{"formula": "trigonal SnSi2CGe2", "sg": "P3m1, #156", "xc": "LDA", "D(E) averaged from about 0.2 eV below to about 0.2 eV above EF [states/eV per atom]": 0.271}
{"formula": "monoclinic gallium aluminum arsenide (Ga3AlAs4)", "sg": "Pm, #6", "xc": "GFN1-xTB (tight binding)", "mean atomic volume [A^3/atom]": 23.4}
{"formula": "Sn3SSe2", "sg": "P-3m1", "xc": "PBEsol+SOC", "D(E) averaged from about 0.2 eV below to about 0.2 eV above EF [states/eV per atom]": 0.433}
{"formula": "Cu6P3As", "sg": "R-3m", "xc": "PBEsol", "mean atomic volume [A^3/atom]": 15.4}
{"formula": "Fe3TlSe3", "sg": "P63/m", "xc": "PBE", "D(E) averaged from about 0.4 eV below to about 0.4 eV above EF [states/eV per atom]": 0.582, "degree of spin polarisation around EF [%]": 38.01, "maximum site-projected spin moment [μB]": 2.039}
{"formula": "trigonal molybdenum tin selenide (MoSn3Se8)", "sg": "P-3m1, #164", "xc": "rev-vdW-DF2", "D(E) averaged from about 0.4 eV below to about 0.4 eV above EF [states/eV per atom]": 0.360}
{"formula": "cubic barium zirconium ruthenium oxide (Ba2ZrRuO6)", "sg": "Fm-3m, #225", "xc": "PBE", "D(E) averaged from about 0.2 eV below to about 0.2 eV above EF [states/eV per atom]": 0.275, "degree of spin polarisation around EF [%]": -98.17, "maximum site-projected spin moment [μB]": 1.390}
{"formula": "Cs2Sn2Cl3Br3", "sg": "P-4m2", "xc": "LAK", "calculated band gap Eg [eV]": 1.25, "lab value": "CsSnCl1.5Br1.5 (alloy, Pm-3m): band gap 2.26 eV (diffuse reflectance)"}
{"formula": "CsRbCu2Hf2N4", "sg": "I-42m", "xc": "optB88-vdW", "calculated band gap Eg [eV]": 0.37}
{"formula": "orthorhombic yttrium scandium indium nitride (YScInN3)", "sg": "Cmmm, #65", "xc": "PET-OMat-S (machine-learned potential)", "mean atomic volume [A^3/atom]": 13.2}
{"formula": "hexagonal Al-Mo-Co compound AlMoCo6", "sg": "P-6m2, #187", "case": "(11-20) plane strained biaxially by +1.6%", "xc": "SevenNet-l3i5 (machine-learned potential)", "mean atomic volume [A^3/atom]": 11.6}
{"formula": "orthorhombic tantalum niobium carbide (TaNbC2)", "sg": "Pmm2, #25", "xc": "PBE", "remark": "doubtful: it includes the strain energy of another functional's geometry", "E_form [eV per atom]": -0.21}
{"formula": "monoclinic Ge3Si3N8", "sg": "Pm, #6", "case": "(100) plane strained biaxially by +2%", "xc": "PET-MAD-S 1.6+D3(BJ) (machine-learned potential)", "mean atomic volume [A^3/atom]": 11.5}
{"formula": "In3NP2", "sg": "P3m1", "xc": "WC", "remark": "doubtful: it includes the strain energy of another functional's geometry", "E_form [eV per atom]": 0.02}
{"formula": "hexagonal Rh-Co compound RhCo", "sg": "P-6m2, #187", "case": "(0001) plane strained biaxially by +3%", "xc": "PBEsol", "mean atomic volume [A^3/atom]": 12.8}
{"formula": "tetragonal LaCrO2S", "sg": "P4/mmm, #123", "xc": "PET-OMat-S (machine-learned potential)", "remark": "not the ground state", "mean atomic volume [A^3/atom]": 15.1}
{"formula": "cubic magnesium cadmium gallium oxide (MgCdGa4O8)", "sg": "F-43m, #216", "xc": "WC", "calculated band gap Eg [eV]": 2.23}
{"formula": "Li13Sn5", "sg": "P-3m1", "xc": "PBEsol", "mean atomic volume [A^3/atom]": 17.5, "lab value": "volume 18.20 Å³/atom (diffraction)"}
{"formula": "rhombohedral niobium telluride (Nb4Te3)", "sg": "R-3m, #166", "xc": "r2SCAN+rVV10", "E_form [eV per atom]": 0.06}
{"formula": "rhombohedral GaB4N3P2", "sg": "R3m, #160", "case": "(0001) plane strained biaxially by +3%", "xc": "GFN1-xTB (tight binding)", "total energy per atom referenced to zero strain [meV atom⁻¹]": 20.83, "average in-plane normal stress (+ tensile, − compressive) [GPa]": 11.00}
{"formula": "rhombohedral B13Ge2", "sg": "R-3m, #166", "xc": "PBE", "E_form [eV per atom]": 0.34}
{"formula": "hexagonal lithium niobite", "sg": "P63/mmc, #194", "case": "(0001) plane strained biaxially by +0.5%", "xc": "PBE", "unit cell dimension a [Å]": 2.934, "c-axis lattice parameter [Å]": 10.50, "mass density [g/cm3]": 5.593, "average nearest-neighbor distance [Å]": 2.140, "minimum first-shell distance around Li [Å]": 2.136, "maximum first-shell bond length around lithium [Å]": 2.136, "lab value": "unstrained LiNbO2 (P63/mmc): a = 2.9, c = 10.46 Å (experimental value quoted from earlier work)"}
{"formula": "monoclinic hafnium zirconium nitride (HfZrN2)", "sg": "C2/m, #12", "xc": "SevenNet-l3i5 (machine-learned potential)", "E_rel (reference: C2/m ordering, 50% unlike pairs) [meV atom⁻¹]": -4.287}
{"formula": "rhombohedral Zn3GeO4", "sg": "R3m, #160", "xc": "vdW-DF", "remark": "doubtful", "directionally averaged hole effective mass (harmonic mean) [m_0]": 5.284}
{"formula": "rhombohedral Co-Pd compound CoPd", "sg": "R-3m, #166", "case": "under 1.5 GPa pressure", "xc": "LDA", "D(E) averaged from about 0.2 eV below to about 0.2 eV above EF [states/eV per atom]": 1.087, "mean Fermi speed [10⁵ m/s]": 3.590, "degree of spin polarisation around EF [%]": -73.34, "maximum site-projected spin moment [μB]": 1.913, "lab value": "CoPd (phase not stated) at ambient pressure: ordered moment 2 μB (for Co, neutron diffraction)"}
{"formula": "tetragonal manganese monoxide", "sg": "P42/mmc, #131", "xc": "PBE", "remark": "not the ground state", "mean atomic volume [A^3/atom]": 11.6, "lab value": "MnO (Fm-3m): volume 10.98 Å³/atom (diffraction)"}
{"formula": "rhombohedral SiGe", "sg": "R-3m, #166", "xc": "LAK", "calculated minimum vertical band gap [eV]": 1.009}
{"formula": "orthorhombic hafnium tantalum niobium carbide (HfTaNb2C4)", "sg": "Cmmm, #65", "case": "under 1.5 GPa pressure", "xc": "PBE", "mean atomic volume [A^3/atom]": 11.5}
{"formula": "hexagonal cesium silver oxide (Cs3AgO)", "sg": "P63/mmc, #194", "xc": "LDA", "remark": "doubtful: it includes the strain energy of another functional's geometry", "E_form [eV per atom]": -0.70}
{"formula": "trigonal Co-Ni-Cu-Pd compound Co2Ni2CuPd", "sg": "P3m1, #156", "case": "-2% [0001] uniaxial strain", "xc": "PBE", "D(E) averaged from about 0.4 eV below to about 0.4 eV above EF [states/eV per atom]": 1.170, "degree of spin polarisation around EF [%]": -67.64, "maximum site-projected spin moment [μB]": 1.828, "total energy per atom referenced to zero strain [meV atom⁻¹]": 4.274, "tension-positive uniaxial stress [GPa]": -5.510}
{"formula": "rhombohedral scandium indium oxide (Sc3InO6)", "sg": "R3, #146", "case": "-1.2% [0001] uniaxial strain", "xc": "PBE", "average lateral strain [%]": 0.300}
{"formula": "trigonal W2Sn2S5Te3", "sg": "P3m1, #156", "case": "(0001) plane strained biaxially by +0.5%", "xc": "rev-vdW-DF2", "D(E) averaged from about 0.4 eV below to about 0.4 eV above EF [states/eV per atom]": 0.263, "total energy per atom referenced to zero strain [meV atom⁻¹]": 0.553, "average in-plane normal stress (+ tensile, − compressive) [GPa]": 0.786}